First-principles data

According to r²SCAN, a (311)-oriented LaAg$_{2}$In surface (Fm-3m) has a work function of 3.44 eV.
At the the study of adsorption in HSE06 (starting from r²SCAN's structures) level, a (100)-oriented rutile germanium oxide surface shows an adsorption energy of CO by HSE06 of -0.20 eV.
At the r²SCAN level, V$_{3}$AlC$_{2}$ (P6$_{3}$/mmc) shows a share of the equilibrium shape on {0001} of 20.7 %.
According to r²SCAN, Zn$_{3}$Al$_{2}$Te$_{6}$ (C2) has a net moment of 0.00 μB/atom.
At the r²SCAN+U level, a (013)-oriented inverse spinel diiron nickel tetraoxide surface (Imma) shows a surface energy of 1.61 J/m2.
According to r²SCAN+rVV10, a (101)-oriented potassium strontium orthovanadate surface (Pnma) has a surface energy of 0.70 J/m2.
According to r²SCAN+rVV10, a (105)-oriented Sc$_{4}$TaN$_{5}$ surface (Immm) has a work function of 2.40 eV.
At the an estimate of Ce³⁺'s light (r²SCAN+U ΔSCF and a learned potential's force constants) level, La$_{2}$MgHfO$_{6}$ (R-3) shows an estimated Stokes shift of Ce³⁺ of 0.37 eV and an estimated width of each of Ce³⁺'s two emission bands at 300 K of 246 meV.
According to r²SCAN+rVV10, CuCSO$_{3}$F$_{3}$ (R-3) has a volume of 12.1 Å³/atom.
At the r²SCAN level, YPtAl (Pnma) shows a volume of 19.6 Å³/atom.
According to the study of adsorption in HSE06 (starting from r²SCAN+rVV10's structures), the (130) surface of Ti4CuN2 (Cmcm) has an adsorption energy of H by HSE06 of -1.32 eV.
According to HSE06, Cu2In2TeS3 (C2) has a computed band gap of 1.04 eV.
At the r²SCAN level, CoMnN$_{2}$ (R3m) shows a volume of 10.2 Å³/atom.
According to r²SCAN, AgIn (Pnma) has a density of 8.88 g/cm³, an energy above competing phases of 33 meV/atom, a cohesive energy of 2.66 eV/atom and a states at Fermi level of 0.31 per eV per atom.
At the r²SCANh level, Sr$_{24}$Ti$_{7}$SiO$_{40}$ (I-4m2) shows a net moment of 0.00 μB/atom.
At the r²SCAN+rVV10 level, PrIrI (P-3m1) shows a shear modulus of 18 GPa and a Young's modulus of 47 GPa.
At the a search for hops corrected in HSE06 (with a learned potential, which alone relaxed some or all structures) level, LiTaO2 (P63/mmc) (ion: Cu, by: interstitial, directions: 1) shows a migration barrier for interstitial Cu along the easiest path, by HSE06 of 0.165 eV.
At the r²SCAN level, InTaO$_{3}$ (C2/m) shows a density of 6.72 g/cm³, an energy above competing phases of 79 meV/atom and a cohesive energy of 6.19 eV/atom.
At the r²SCAN+rVV10 level, TbCoSc$_{6}$I$_{12}$ (R-3) (remark: 4f levels left out) shows a computed band gap of 0.61 eV.
According to r²SCAN, a neutral O vacancy in BaSr5O6 (C2/m) (O-rich) has a defect formation energy of 6.80 eV.
At the r²SCAN level, a (111)-oriented LaAgSb$_{2}$ surface (P4/nmm) shows a surface energy of 0.79 J/m2.
At the r²SCAN level, Be35MoSe36 (Cm) shows an energy of formation of -0.81 eV/atom.
At the r²SCAN level, a (001)-oriented TiNb$_{4}$C$_{4}$ surface (I4/m) shows an adsorption energy of O by r2SCAN of -2.459 eV.
At the r²SCAN level, Ti$_{3}$N$_{2}$ (Immm) shows a volume of 11.3 Å³/atom.